CuMgPt2O6 (space group Cmmm) by r2SCAN+U → formation energy -1.24 eV per atom
HfNbV$_{3}$Mo (space group No. 160) by r²SCAN → formation energy -0.10 eV per atom
TiSeS (space group No. 156) by r2SCAN+rVV10 → formation energy -1.41 eV per atom
Ag$_{2}$HgO$_{2}$ (space group No. 12) by r2SCAN+rVV10 → formation energy -0.20 eV per atom
NaLuMg$_{6}$S$_{8}$ (space group No. 166) by HSE06 → formation energy -1.67 eV per atom
Hf7TiO16 (space group P1) by HSE06 → formation energy -3.54 eV per atom
RbMnP (space group No. 129) by r2SCAN+rVV10 → formation energy -0.66 eV per atom
ScTa$_{2}$B$_{6}$ (space group No. 191) by r²SCAN → formation energy -0.88 eV per atom
YPt (space group Cmcm) by r²SCAN → formation energy -1.34 eV per atom [measured: YPt (Pnma): formation enthalpy = -208 kJ/mol, or -1.078 eV/atom (powder, direct synthesis calorimetry at 1473 K)]
InAlTe$_{2}$ (space group No. 160) by r2SCAN+rVV10 → formation energy -0.43 eV per atom
Sr$_{4}$SnO$_{6}$ (space group No. 167) by HSE06 → formation energy -2.53 eV per atom
Ba$_{4}$Zr$_{3}$TeO$_{12}$ (space group No. 229) by r²SCAN → formation energy -3.14 eV per atom